calcium palladium telluride (CaPdTe) in #216 by MS2 (remark: doubtful: it includes the strain energy of another functional's geometry) => ΔHf -1.0 eV per atom
CaMn2Bi2 in P21/m by optB86b-vdW (remark: not the ground state) => total magnetic moment per atom 1.3 μB per atom
Cd4 Hg1 S3 Te2 in #160 by r2SCAN+D4+SOC (remark: doubtful: it includes the strain energy of another functional's geometry) => ΔHf -0.6 eV per atom
Ga1 In1 P1 Sb1 in #25 by PET-OMat-S (machine-learned potential) => volume per atom 28 Å3/atom
Ba2PtCuN in P4/mmm by MACE-MPA-0 (machine-learned potential) => volume per atom 26 Å3/atom
Rb2ZrBr6 in Fm-3m by PBEsol => volume per atom 33 Å3/atom
C3 Mo2 Si3 W4 in #156 by PBEsol => bulk modulus B 294 GPa
intermetallic MoWFe8 in #65 by LDA (VWN) => theoretical VBM–CBM gap 0.0 eV
calcium bismuth bromide (Ca2BiBr) in #166, uniaxial strain ∥ [0001]: +2% by HSE06 (remark: without LO-TO splitting) => ω_max(Γ) 200 cm-1
gallium telluride (Ga2Te5) in #87, -1.2% (001) biaxial strain by MGGAC => theoretical VBM–CBM gap 1.7 eV [experiment: Ga2Te5 (I4/m): smallest direct gap 1.36 eV (film, optical absorption corrected for scattering)]
Bi4 Se5 Te1 in #8 by r2SCAN+rVV10 (remark: doubtful: it includes the strain energy of another functional's geometry) => ΔHf -0.4 eV per atom
Na2PbSnCl6 in R3 by r2SCAN+SOC => volume per atom 29 Å3/atom